Calculated properties

Calculations on WFeSi in No. 216 with strained cells' stresses (r2SCAN) yield a longitudinal modulus used as AMSET input of 435 GPa.
With r2SCAN meta-GGA, we obtain for IrGeAs in No. 14 a frequency increase Δω of the highest Raman mode on a linear contraction of 1% of 12.3 cm⁻¹.
With Boltzmann equation in r2SCAN, we obtain for Au4SiO4 in No. 86 a fractional contribution of intermode tunnelling to κph at T = 300 K from the phonon Boltzmann equation in r2SCAN of 4.83 %, a κph anisotropy ratio (max/min, 300 K, r2SCAN-BTE) of 1.24, a 300 K lattice thermal conductivity (LTC) in the lowest-κ direction from r2SCAN Boltzmann transport calculations of 2.68 W/(m·K), an average phonon linewidth-to-frequency ratio at 300 K from the Boltzmann transport equation with r2SCAN of 1.39 % and an isotropic average of the lattice thermal conductivity tensor at 300 K (Boltzmann transport, r2SCAN meta-GGA) of 3.11 W/(m·K).
With r2SCAN meta-GGA, we obtain for ScW2 in No. 227 an average volume per atom of 18.4 A^3/atom.
Calculations on Cs2NbF6 in No. 164 with r2SCAN meta-GGA yield an average volume per atom of 19.3 A^3/atom. Measurements on it find a volume of 19.50 Å³/atom (293 K, diffraction).
With r2SCAN meta-GGA, we obtain for HfTi2Sb in No. 63 a magnetic moment per atom of 0.00 μB/atom.
Calculations on Ti5Os in C2/m with r2SCAN meta-GGA yield a bulk modulus of 148 GPa.
With r2SCAN+rVV10, we obtain for Er4CdS7 in No. 8 a shear modulus of 40 GPa and a modulus of elasticity in tension of 103 GPa.
With Boltzmann equation in r2SCAN, we obtain for La2ZnO4 in Pnma a fractional contribution of intermode tunnelling to κph at T = 300 K from the phonon Boltzmann equation in r2SCAN of 10.12 %, a κph anisotropy ratio (max/min, 300 K, r2SCAN-BTE) of 1.66, a 300 K lattice thermal conductivity (LTC) in the lowest-κ direction from r2SCAN Boltzmann transport calculations of 2.72 W/(m·K), an average phonon linewidth-to-frequency ratio at 300 K from the Boltzmann transport equation with r2SCAN of 3.38 % and an isotropic average of the lattice thermal conductivity tensor at 300 K (Boltzmann transport, r2SCAN meta-GGA) of 3.69 W/(m·K).
Calculations on Zr3Be2B4 in No. 12 with r2SCAN meta-GGA yield an average volume per atom of 11.2 A^3/atom.
Calculations on MgGa2SnN4 in No. 7 (temperature: 900, bands: hse06, carriers: electrons, doping: 19) with AMSET without the carriers' screening of phonons (r2SCAN's bands fitted to HSE06's, with spin-orbit coupling) yield a thermoelectric power from AMSET for 10¹⁹ electrons/cm³ at 900 K of -220 μV/K, an AMSET-calculated power factor (PF) at 900 K, maximised over electron concentration of 5.1 μW/(cm K²), an AMSET power factor at 900 K and optimal electron doping along the most favourable axis of 5.3 μW/(cm K²), an n-type power factor anisotropy at 900 K (AMSET, best-axis peak over worst-axis value at the same doping) of 1.1 and a maximum figure of merit zT under electron doping at 900 K using an assumed lattice thermal conductivity of 0.34.
Calculations on Sr3CdO4 in No. 221 with r2SCANh, of the electrons alone, at long wavelengths yield an optical birefringence of 0.000 and a refr. index of 2.031.